Simulation summary

rhombohedral GaInS2 [R3m, no. 160] / PBE (remark: doubtful: it includes the strain energy of another functional's geometry) / formation energy per atom -0.55 eV/atom
orthorhombic Hg3Cd3Mg2S8 [P222, no. 16], at the lattice parameters of Mg2Cd3Hg3Se8 / r²SCAN / average distance from each atom to its closest neighbor 2.608 Å / mean S-site bond distance (CN = 4) 2.645 Å
rhombohedral Mo4ZrHfN6 [R3, no. 146], +0.8% equibiaxial strain in (0001) / PBE / out-of-plane strain ε_⊥ for the (0001) orientation -0.393 %
Zr2GeSiO8 [I-4], -1.5% biaxial strain in the (110) plane / PET-OMat-S (machine-learned potential) / strain energy E_s 5.014 meV atom⁻¹ / mean in-plane stress (negative in compression) -5.220 GPa
monoclinic Ga3In3As5Sb [Pm, no. 6], +1.5% shear deformation between [001] and [010] / PBE / average distance from each atom to its closest neighbor 2.568 Å / shortest Ga–neighbor distance in the first coordination shell 2.502 Å / distance from gallium to the furthest atom in its first coordination sphere 2.643 Å
O3-ScNaO2 / PBE / volume per atom 12.0 Å³ per atom [lab value: volume 11.77 Å³/atom (diffraction)]
CdGeSe3, ultrathin sheet / r²SCAN / DOS within ~0.2 eV of E_F 0.413 states/eV per atom
MoHfSe10, ultrathin sheet / LDA / DOS within ~0.2 eV of E_F 0.400 states/eV per atom
orthorhombic GaTaF5 [Immm, no. 71] / rev-vdW-DF2 / computed band gap 0.00 eV
trigonal VSi3C4 [P3m1, no. 156] / r²SCAN / magnetic moment 0.10 μB/atom
orthorhombic Mo2WNbS8 [Pmm2, no. 25], ε_[100] = +0.8%, uniaxial / GFN1-xTB (tight binding) / DOS within ~0.4 eV of E_F 0.376 states/eV per atom / strain energy E_s 0.575 meV atom⁻¹ / axial stress under uniaxial loading (tensile positive) 1.111 GPa
rhombohedral AlGa2InSe6 [R3, no. 146], biaxially strained by +2.4% in the (0001) plane, cell otherwise fixed / PET-MAD-S 1.6 (machine-learned potential) / strain energy E_s 13.54 meV atom⁻¹ / mean in-plane stress (negative in compression) 3.835 GPa
orthorhombic zirconium(IV) oxide [Pbcn, no. 60] / RPBE (remark: doubtful: it includes the strain energy of another functional's geometry) / formation energy per atom -3.23 eV/atom [lab value: ZrO2 (phase not stated): formation enthalpy -1100.8 kJ/mol, or -3.803 eV/atom (298 K)]
CrCoCl6, ultrathin sheet / LDA / largest on-site spin moment 2.672 μ_B
monoclinic Ni3Fe2Mn [P2/m, no. 10], +2% equibiaxial strain in (001) / MACE-MPA-0 (machine-learned potential) / volume per atom 11.9 Å³ per atom
tetragonal SnGeSi14 [P-42m, no. 111] / PET-OMat-S (machine-learned potential) (remark: without LO-TO splitting) / highest-frequency Γ mode without LO–TO splitting 486 cm^-1
monoclinic TiZrHf2N4 [P2/m, no. 10], +2% equibiaxial strain in (001) / PET-OMAD-S (machine-learned potential) / volume per atom 11.3 Å³ per atom
trigonal PtCs2C2 [P-3m1, no. 164] / SCAN (remark: doubtful) / hole effective mass (harmonic mean over directions) 0.353 m0
orthorhombic TiHfSi2O8 [Immm, no. 71] / r²SCAN (remark: without LO-TO splitting) / highest-frequency Γ mode without LO–TO splitting 892 cm^-1
Cd5HgS6 [Cm], +1% biaxial strain in the (001) plane / PBEsol / distance from cadmium to the furthest atom in its first coordination sphere 2.539 Å / out-of-plane strain ε_⊥ for the (001) orientation -0.924 %
YAP (yttrium monoaluminate) / HSE06@PBE / computed lowest direct band-gap energy E_dir 7.563 eV
tetragonal Ti2CsP2 [I4/mmm, no. 139] / PBEsol / volume per atom 25.4 Å³ per atom
tetragonal nickelous oxide [P4/nmm, no. 129] / LDA / DOS within ~0.4 eV of E_F 0.846 states/eV per atom / largest on-site spin moment 0.000 μ_B [lab value: NiO (Fm-3m): ordered moment 1.8 μB (for Ni, antiferromagnetic)]
monoclinic WTiZnO6 [Cm, no. 8] / RPBE / volume per atom 12.6 Å³ per atom
moissanite-6H (carborundum), +1.5% equibiaxial strain in (0001) / Tersoff (force field) / volume per atom 10.0 Å³ per atom [lab value: unstrained SiC (6-layer polytype, P63mc): volume 10.36 Å³/atom (diffraction)]
Mg2Pb3Se5 [I4/mmm] / PBE / computed band gap 0.72 eV
trigonal In3TlN4 [P3m1, no. 156] / GFN1-xTB (tight binding) / C44 22.07 GPa
trigonal Zn3Hg5S7Se [P3m1, no. 156], biaxially strained by -1.5% in the (11-20) plane, cell otherwise fixed / PET-MAD-S 1.6 (machine-learned potential) / strain energy E_s 4.849 meV atom⁻¹ / mean in-plane stress (negative in compression) -2.232 GPa
NaF [P63/mmc] / HSE06 / computed band gap 7.93 eV [lab value: NaF (Fm-3m): band gap 11.9 eV]
SrTiO3 [Pm-3m], at 20 GPa / PBEsol / min. optical phonon freq. at Γ (imag. as negative) 149.5 cm^-1
monoclinic GaInAs2 [Cm, no. 8] / PBE / smallest separation between any gallium atom and another atom 2.486 Å
monoclinic SnSi2O6 [C2, no. 5] / PBE0@PBE / computed band gap 6.00 eV